Computed values

compound	space group	case	functional	remark	result	expt.
1T-HfS2	-	substitutional cobalt on the hafnium site (Co_{Hf}), 1 in 9	r2SCAN+rVV10	-	lattice parameter a 3.595 Å; c 5.759 Å; ⟨d⟩ from the doped site to its 6 NNs 2.356 Å; volume change per atom -3.955 %	-
OsGa2	Fddd	-	r2SCAN	-	lattice parameter a 4.718 Å; unit-cell edge length b 8.257 Å; c 8.705 Å	-
wolframite InNbO4	-	substitutional erbium on the niobium site (Er_{Nb}), 1 in 4	PBEsol	-	lattice parameter a 4.876 Å; unit-cell edge length b 5.838 Å; c 5.217 Å; ⟨d⟩ from the doped site to its 6 NNs 2.132 Å; volume change per atom 2.728 %	-
Ge3Si3C4	Imm2	substitutional gallium on the germanium site (Ga_{Ge}) (site 1 of 3), 1 in 15	r2SCAN	-	lattice parameter a 3.248 Å; unit-cell edge length b 3.299 Å; c 23.97 Å; ⟨d⟩ from the doped site to its 4 NNs 2.034 Å; volume change per atom -0.088 %	-
HfTaN	P4/nmm	substitutional zirconium on the tantalum site (Zr_{Ta}), 1 in 8	r2SCAN	-	lattice parameter a 3.301 Å; c 7.837 Å; mean distance between the dopant and the closest atom 2.188 Å; volume change per atom 1.056 %	-
Cu2NiIn	P4/nmm	-	r2SCAN	-	lattice parameter a 3.870 Å; c 7.139 Å; ρ 9.335 g/cm^3; avg. NN distance r_NN 2.610 Å; average distance from In to its 12 nearest neighbors 2.668 Å	-
CuIn4AlSe8	P-42m	-	r2SCAN	-	lattice parameter a 5.837 Å; c 11.31 Å	-
EuNiSi2	Cmcm	-	PBEsol	not the ground state	lattice parameter a 4.084 Å; unit-cell edge length b 16.30 Å; c 3.992 Å; ρ 6.668 g/cm^3; avg. NN distance r_NN 2.470 Å; smallest interatomic separation 2.266 Å	-
L10 CoPt	P4/mmm	-	PBEsol	-	lattice parameter a 2.655 Å; c 3.674 Å	a = 2.691, c = 3.684 Å (diffraction)
Y3SnTe2	C2/c	substitutional selenium on the tellurium site (Se_{Te}) (site 2 of 2), 1 in 12	r2SCAN	-	lattice parameter a 7.590 Å; unit-cell edge length b 13.10 Å; c 7.574 Å; ⟨d⟩ from the doped site to its 6 NNs 3.023 Å; volume change per atom -0.981 %	-
Mg2Rh2Al	P4/mbm	-	r2SCAN	-	lattice parameter a 6.299 Å; c 4.126 Å	-
BaPbHf2O6	Amm2	substitutional gallium on the lead site (Ga_{Pb}), 1 in 4	HSE06	-	lattice parameter a 8.288 Å; unit-cell edge length b 5.896 Å; c 5.919 Å; mean distance between the dopant and the closest atom 2.027 Å; volume change per atom -0.026 %	-
Ag3VSe4	Pmn21	substitutional titanium on the vanadium site (Ti_{V}), 1 in 4	r2SCAN	-	lattice parameter a 8.043 Å; unit-cell edge length b 7.153 Å; c 7.048 Å; ⟨d⟩ from the doped site to its 4 NNs 2.398 Å; volume change per atom 0.214 %	-
Ir2Ni	Pnma	-	r2SCAN	-	lattice parameter a 5.293 Å; unit-cell edge length b 3.756 Å; c 7.902 Å; ρ 18.73 g/cm^3; avg. NN distance r_NN 2.603 Å; smallest interatomic separation 2.603 Å	-
TiVCrMn	P4mm	substitutional tungsten on the manganese site (W_{Mn}), 1 in 8	r2SCAN	-	lattice parameter a 2.934 Å; c 5.949 Å; ⟨d⟩ from the doped site to its 14 NNs 2.755 Å; volume change per atom 1.591 %	-
1T-SiTe2	P-3m1	Ru substituting for Si, 1 in 9	r2SCAN+rVV10	-	lattice parameter a 3.794 Å; c 6.702 Å; ⟨d⟩ from the doped site to its 6 NNs 2.640 Å; volume change per atom -0.803 %	-
Lu2C3N6	R32	substitutional phosphorus on the nitrogen site (P_{N}), 1 in 24	HSE06	-	lattice parameter a 6.300 Å; c 14.91 Å; mean distance between the dopant and the closest atom 1.669 Å; volume change per atom 0.744 %	-
Tl4SiS4	Cc	-	r2SCAN	-	lattice parameter a 12.73 Å; unit-cell edge length b 11.42 Å; c 7.665 Å; conventional unit cell angle β 113.6 degrees	a = 12.518, b = 11.241, c = 7.567 Å (crystal structure determination by diffraction, on the paper's own axes)
NiAlNO	P4/nmm	-	r2SCAN	-	lattice parameter a 3.587 Å; c 6.447 Å; ρ 4.632 g/cm^3; avg. NN distance r_NN 1.871 Å; smallest interatomic separation 1.815 Å	-
Cu4In3GaO8	P2/m	substitutional chlorine on the oxygen site (Cl_{O}) (site 3 of 4), 1 in 16	r2SCAN	-	lattice parameter a 5.665 Å; unit-cell edge length b 3.267 Å; c 11.61 Å; mean distance between the dopant and the closest atom 2.176 Å; volume change per atom 3.559 %	-
NbAu	Cmme	-	r2SCAN	-	lattice parameter a 3.663 Å; unit-cell edge length b 4.328 Å; c 8.913 Å	-
Rb2NaHgF6	I4/m	-	PBEsol	-	lattice parameter a 6.140 Å; c 9.012 Å	-
B2 CoAl	Pm-3m	-	PBEsol	-	lattice parameter a 2.823 Å	a = 2.86 Å (CsCl type)
Ti2AlC MAX phase	P63/mmc	Rh substituting for Ti, 1 in 16	r2SCAN	-	lattice parameter a 3.038 Å; c 13.69 Å; ⟨d⟩ from the doped site to its 3 NNs 2.188 Å; volume change per atom -1.346 %	-
CaAuCuGe2	I-4m2	-	r2SCAN	-	lattice parameter a 4.253 Å; c 10.42 Å	-
AlB3P3As	Pm	-	r2SCAN	-	lattice parameter a 5.680 Å; unit-cell edge length b 3.383 Å; c 5.962 Å	-
RbO8	C2/m	-	PBEsol	-	lattice parameter a 9.441 Å; unit-cell edge length b 5.401 Å; c 6.581 Å; ρ 2.840 g/cm^3; avg. NN distance r_NN 1.411 Å; conventional unit cell angle β 131.9 degrees	-
Sc6Ge2PTe3	C2/m	-	r2SCAN	-	lattice parameter a 6.894 Å; unit-cell edge length b 11.94 Å; c 7.054 Å; ρ 5.013 g/cm^3; avg. NN distance r_NN 2.764 Å; conventional unit cell angle β 109.0 degrees	-
A15 V3Al	-	substitutional rhenium on the aluminum site (Re_{Al}), 1 in 8	r2SCAN	-	lattice parameter a 4.779 Å; ⟨d⟩ from the doped site to its 12 NNs 2.664 Å; volume change per atom -0.229 %	-
CaZnO2	Pnma	-	r2SCAN	-	lattice parameter a 5.577 Å; unit-cell edge length b 3.184 Å; c 10.71 Å	-
LiTaCoAl	F-43m	-	r2SCAN	-	lattice parameter a 5.901 Å	-
tetrataenite (NiFe)	-	substitutional antimony on the iron site (Sb_{Fe}), 1 in 16	r2SCAN	-	lattice parameter a 2.536 Å; c 3.554 Å; ⟨d⟩ from the doped site to its 12 NNs 2.597 Å; volume change per atom 2.413 %	-